Q: What does HSE12 give for K3ScCl6 (R-3) (+2.4% uniaxial strain along [0001]) (remark: without LO-TO splitting)?
A: The highest Γ-point phonon frequency is 284 cm-1.

Task: estimate the PET-OMat-S (machine-learned potential) result for In₃Al₂N₄As (R3m).
Answer: c44 38.25 GPa, Poisson's ratio (Voigt–Reuss–Hill average) 0.318, estimated Vickers hardness (empirical correlation) 6.794 GPa, longitudinal acoustic velocity (polycrystalline average) 5.551 km/s, polycrystalline shear wave velocity 2.867 km/s and θD^el 378.8 K

Task: estimate the HSE06 result for Nb4Rh4SbAs3 (P-43m).
Answer: formation enthalpy -0.54 eV atom⁻¹

Q: What does PBEsol give for TeO3 (R-3c) (-4.5% biaxial strain in the (11-20) plane, other dimensions held)?
A: The computed direct band gap is 1.859 eV.

Q: What does PBEsol give for the Mg-Pt-Pd-Al compound MgPtPdAl (F4̄3m)?
A: The lowest Γ-point phonon frequency excluding acoustic modes (imaginary reported as negative) is 113.6 cm-1, the electron-phonon coupling strength λ is 0.420 and the mean free path le of conduction electrons at room temperature is 17.06 nm.

Task: estimate the PBEsol result for Sr₄TeSe₃ (P4/mmm).
Answer: lowest Γ-point phonon frequency excluding acoustic modes (imaginary reported as negative) 41.87 cm-1, average high-frequency dielectric constant 5.633, mean long-wavelength refractive index 2.373 and refractive index difference ne − no -0.012

Task: estimate the PBEsol result for Ti₃RuCN (Imm2).
Answer: mean density of states in a window of roughly ±0.2 eV centred on EF 0.724 states/eV per atom, Hill shear modulus 97.69 GPa, E_Hill 249.6 GPa, direction-averaged Drude plasma frequency 2.823 eV, direction-averaged ρλ 13.60 10⁻¹⁶ Ω m² and Poisson's ratio (Voigt–Reuss–Hill average) 0.278

Task: estimate the LDA result for mercury telluride (HgTe) (F4̄3m) (uniaxial strain ∥ [111]: +3%).
Answer: elastic strain energy 5.092 meV/atom and tension-positive uniaxial stress 1.773 GPa

Task: estimate the PET-OMat-S (machine-learned potential) result for the V-Mo-Ir compound V₂MoIr (Fm3̄m).
Answer: lowest Γ-point phonon frequency excluding acoustic modes (imaginary reported as negative) 149.9 cm-1

Task: estimate the HSE06 result for lanthanum yttrium copper oxide (LaYCu₂O₄) (P3̄m1).
Answer: formation enthalpy -2.50 eV atom⁻¹

Task: estimate the SevenNet-0 (machine-learned potential) result for Ca4Rh2NiPdZn2 (Cm).
Answer: Hill shear modulus 20.26 GPa, E_Hill 55.29 GPa, maximum zone-centre vibrational frequency of the computational cell 205.0 cm-1, excess enthalpy over a mechanical mixture of Imm2 Ca₂RhPdZn and Imm2 Ca₂RhNiZn 1.150 meV/atom, Poisson's ratio (Voigt–Reuss–Hill average) 0.365 and longitudinal acoustic velocity (polycrystalline average) 4.238 km/s

Q: What does rVV10 give for the Li-Tl compound Li₃Tl (Fm3̄m) (remark: without LO-TO splitting)?
A: The highest Γ-point phonon frequency is 331 cm-1.

Task: estimate the HSE06 result for the Co-Cu-In compound CoCuIn₃ (P3m1).
Answer: mean density of states in a window of roughly ±0.2 eV centred on EF 0.301 states/eV per atom

Q: What does PET-OMat-S (machine-learned potential) give for TaPdAl (I4mm)?
A: The formation enthalpy is -0.53 eV atom⁻¹.

Task: estimate the PET-OMAD-S (machine-learned potential) result for AgAlSiTe₄ (I4̄).
Answer: mean atomic volume 29.6 Å³/atom

Q: What does PET-OMat-S (machine-learned potential) give for the Y-Mg-Pd-Zn compound YMg₅Pd₃Zn₃ (Imm2)?
A: The lowest Γ-point phonon frequency excluding acoustic modes (imaginary reported as negative) is -28.15 cm-1.

Task: estimate the r2SCAN result for TiPtCu2 (P4/mmm).
Answer: mean atomic volume 13.7 Å³/atom

Q: What does PBEsol give for La4Sc2O9 (P-3m1)?
A: The conduction-band effective mass is 1.91 m_e.

Task: estimate the r2SCAN result for gallium aluminum antimonide (Ga₅AlSb₆) (C222).
Answer: lowest Γ-point phonon frequency excluding acoustic modes (imaginary reported as negative) 57.90 cm-1, lattice thermal conductivity at room temperature, averaged over x, y and z 33.90 W m-1 K-1 and mean phonon thermal conductivity κph at room temperature, excluding phonon-isotope scattering 34.56 W m-1 K-1

Q: What does HSE06 give for strontium mercury indium germanide (SrHgIn₂Ge) (I4mm)?
A: The computed band gap Eg is 0.00 eV.

Task: estimate the HSE06 result for SnGe₃C₂ (P3m1).
Answer: lowest Γ-point phonon frequency excluding acoustic modes (imaginary reported as negative) 69.33 cm-1

Task: estimate the PBEsol result for GaAlP2 (P3m1) (+1.2% shear strain between [1-100] and [0001]).
Answer: elastic strain energy 0.350 meV/atom and τ_shear 0.464 GPa

Task: estimate the r2SCAN+rVV10 result for hafnium titanium telluride (HfTiTe₄) (P2/m) (at 6 gigapascals).
Answer: mean atomic volume 25.3 Å³/atom

Measurements on RbBe2F5 (P1) find a volume of 14.31 Å³/atom (diffraction).
Q: What does PBEsol give for rubidium beryllium fluoride (RbBe₂F₅) (C2)?
A: The mean atomic volume is 14.4 Å³/atom.

Q: What does PBEsol give for the Ta-Fe-Ni-Al compound TaFeNiAl (F4̄3m)?
A: The θD^el is 362.4 K.

Q: What does r2SCAN+D3(BJ) give for cesium potassium hydride (CsK₃H₄) (I4/mmm) (+2.4% isotropic strain within the (001) plane)?
A: The computed band gap Eg is 2.99 eV.

Q: What does r2SCAN give for magnesium cadmium mercury telluride (MgCdHg₂Te₄) (Cm)?
A: The lowest Γ-point phonon frequency excluding acoustic modes (imaginary reported as negative) is 19.93 cm-1.

Task: estimate the PET-OMat-S (machine-learned potential) result for Sr₂Ag₂S₂Se (C2/m).
Answer: mean atomic volume 25.9 Å³/atom

Q: What does PBEsol+U+D3(BJ) give for lithium strontium copper oxide (LiSr₂CuO₄) (P4/mmm) (using the LiSr₂AgO₄ cell parameters) (remark: doubtful: the gap is so narrow that the bands may be crossed or inverted)?
A: The computed direct band gap is 0.650 eV.

Task: estimate the TPSS result for the Mn-Rh-Al compound MnRh₂Al₃ (P4/mmm).
Answer: magnetic moment per atom 0.38 μ_B/atom

Q: What does PBEsol+U give for beryllium lead zinc telluride (Be₂PbZnTe₄) (P3m1) (remark: doubtful)?
A: The average high-frequency dielectric constant is 9.957 and the mean long-wavelength refractive index is 3.155.

Task: estimate the r2SCAN result for Ni3Ge (P63/mmc) (+2.4% uniaxial strain along [1-100]).
Answer: lattice parameter along the a axis 5.104 Å, lattice constant c 4.014 Å, ρ 9.269 g cm⁻³, mean NN distance 2.480 Å, minimum first-shell coordination distance d_min of Ni 2.476 Å and maximum distance from Ni to its first-shell neighbors 2.564 Å